Crystal; Space group; Functional; Remark; Result; expt.
CoNiAg; I4mm; GAM; doubtful: it includes the strain energy of another functional's geometry; E_f 0.30 eV/atom; -
SrLaAuSTe₂; Cmcm; PBE0; -; computed VBM–CBM gap 2.08 eV; -
BaAu₂In₂; I4/mmm; r2SCAN+SOC; -; E_f -0.66 eV/atom; -
Zr2NiAl; Pmm2; PBEsol; -; cell volume per atom 17.5 Å3/atom; -
ZrFe₂Ga; Fm3̄m; PBEsol; -; E_f -0.30 eV/atom; -
Sc₂In₃AlN₆; Cmmm; PBEsol; doubtful; "⟨ε∞⟩ 9.199; zero-frequency electronic refractive index (directional average) 3.033"; -
Mo; -; r2SCAN-L; -; "density of states within about 0.2 eV of the Fermi energy 0.624 states/eV per atom; mean magnitude of the group velocity on the Fermi surface 7.708 10⁵ m/s; intraband plasma frequency ωp (isotropic average) 8.421 eV; directionally averaged resistivity–mean free path product 6.206 10⁻¹⁶ Ω m²"; "plasma energy 7.46 eV (Drude fit by eye to infrared optical constants); Mo (Im-3m): product of resistivity and mean free path 7.7 10⁻¹⁶ Ω m² (film, 295 K, by Fuchs' model, Fuchs-Sondheimer fit of resistivity against thickness)"
ordered Hg₀.₆Zn₀.₄Te; I4̄m2; BEEF-vdW; -; E_f -0.20 eV/atom; -
BaPb₂O₃; Immm; LDA; doubtful; "⟨ε∞⟩ 8.892; zero-frequency electronic refractive index (directional average) 2.982"; -
Nb₃Sn₂S₅Se₅; P3m1; HSE06+D3(BJ); -; density of states within about 0.4 eV of the Fermi energy 0.309 states/eV per atom; -
TeAsI; P63mc; TASK; -; conduction-band effective mass 0.33 mₑ; -
Bi2S2Se; R-3m; rVV10; -; cell volume per atom 27.9 Å3/atom; -
Pb2Zn2STe3; Pm; PET-OMat-S (machine-learned potential); without LO-TO splitting; highest Γ-point phonon frequency 245 1/cm; -
delafossite ScCuO₂; R3̄m; rVV10; -; cell volume per atom 13.2 Å3/atom; volume 12.75 Å³/atom (diffraction)
ordered GaAs₀.₅Sb₀.₅; Pmn2₁; WC; doubtful: it includes the strain energy of another functional's geometry; E_f -0.20 eV/atom; -
ScNi6P4; P-6m2; PBEsol; -; "stiffness matrix element C33 305.6 GPa; stiffness matrix element C44 72.84 GPa; Poisson's ratio (Voigt–Reuss–Hill average) 0.335; isotropic aggregate VP 6.647 km s⁻¹; vt (polycrystal) 3.312 km s⁻¹; elastic Debye temperature θD 488.5 K"; -